Simulation summary

InScTe3 in No. 36, uniaxially strained by -3% along [100] by HSE06+D3 => theoretical smallest valence-to-conduction band gap at the same k-point 1.277 eV, strain energy per atom 5.571 meV atom⁻¹, uniaxial stress σ (positive in tension) -1.728 GPa
C16H28CuN2O2 in No. 15, -1.5% equibiaxial strain in (100) by HSE06+D3 => mean atomic volume 8.5 A^3/atom; vs experimental value: unstrained C16H28CuN2O2 (C2/c): volume = 9.14 Å³/atom (173 K, diffraction)